DFT results

Calculations on CsSnSb [P6_3mc, #186] with DFT (r2SCAN) yield a mean atomic volume of 41.8 Å3/atom.
Calculations on Na2V3O6F5 [Cc, #9] with DFT (r2SCAN) yield a mean atomic volume of 12.1 Å3/atom.
With r²SCAN+rVV10, we obtain for Ba3Ge3H2 [C2/m, #12] a mean atomic volume of 28.0 Å3/atom.
When Na3Sc(BO3)2 (P21/c) is measured, the volume is 11.13 Å³/atom (153 K, diffraction). With DFT (r2SCAN), we obtain for Na3Sc(BO3)2 [P-1, #2] a mean atomic volume of 11.0 Å3/atom.